GeSi$_{2}$ [I$\bar{4}$m2], -1.2% uniaxial strain parallel to [001] by LDA -> volume 20.4 Å³ per atom
Cu2SnS3 [Imm2] by HSE06 -> volume 20.4 Å³ per atom [experimental value: Cu2SnS3 (Cc): volume = 20.11 Å³/atom (diffraction)]
ordered Mg$_{0.5}$Cd$_{0.5}$Te [R3m] by BEEF-vdW -> volume 36.0 Å³ per atom
HfSeH$_{2}$ [R$\bar{3}$m], (0001) biaxial strain, ε = -1% by rVV10 -> volume 12.9 Å³ per atom
Sn3Ge2Si3 [P3m1], at 0.5 GPa by HSE06 -> volume 25.8 Å³ per atom
Al2STeSe [Cc, monoclinic] by MACE-MPA-0 (machine-learned potential) -> volume 27.4 Å³ per atom
ordered Mg$_{0.5}$Cd$_{0.5}$Se [I$\bar{4}$2d] by r2SCAN+D3(BJ)-ATM -> volume 27.2 Å³ per atom
Ti$_{2}$Si [I4/mcm] by LDA -> volume 14.8 Å³ per atom
SrPd2SiP [I4mm] by PBEsol -> volume 17.5 Å³ per atom
bismuth niobate (BiNbO$_{4}$) [Cmc2$_{1}$] by B3LYP -> volume 14.6 Å³ per atom [experimental value: BiNbO4 (P-1): volume = 13.55 Å³/atom (diffraction)]
HfIrCoAl [F$\bar{4}$3m] by HSE06 -> volume 15.0 Å³ per atom
RbCdCl$_{2}$Br [P4/mmm] by LDA -> volume 28.4 Å³ per atom
Al$_{2}$BPAs$_{2}$ [P3m1], under 9 GPa by SCAN+rVV10 -> volume 17.4 Å³ per atom
WTiS2Se2 [P-6m2] by optB88-vdW -> volume 20.3 Å³ per atom
diplatinum silicide (Pt$_{2}$Si) [I4/mmm] by SevenNet-l3i5 (machine-learned potential) (remark: doubtful) -> volume 15.8 Å³ per atom [experimental value: volume = 15.49 Å³/atom (diffraction)]
ordered AlP$_{0.4}$As$_{0.6}$ [C2] by GFN1-xTB (tight binding) -> volume 21.5 Å³ per atom
LaYCdZn [P4mm] by LAK -> volume 28.0 Å³ per atom
CsAlSe$_{3}$ [Cc], (001) biaxial strain, ε = -0.8% by BEEF-vdW -> volume 35.7 Å³ per atom
Zr$_{3}$V$_{2}$CN$_{4}$ [P3m1] by PBEsol -> volume 10.7 Å³ per atom
Ti2AgPdGa2 [P-6m2], at 12 GPa by OFR2 -> volume 14.3 Å³ per atom
diamond (carbon), (110) biaxial strain, ε = -2.4% by PET-OMAD-S (machine-learned potential) -> volume 5.4 Å³ per atom [experimental value: unstrained C (Fd-3m): volume = 5.67 Å³/atom (283 K, diffraction)]
ZrFeRhGa [F-43m] by LDA -> volume 14.0 Å³ per atom
Rh$_{2}$CuAl$_{3}$ [P3m1] by WC -> volume 14.0 Å³ per atom
MgCd$_{2}$Zn$_{3}$S$_{6}$ [P3m1] by PBEsol -> volume 21.5 Å³ per atom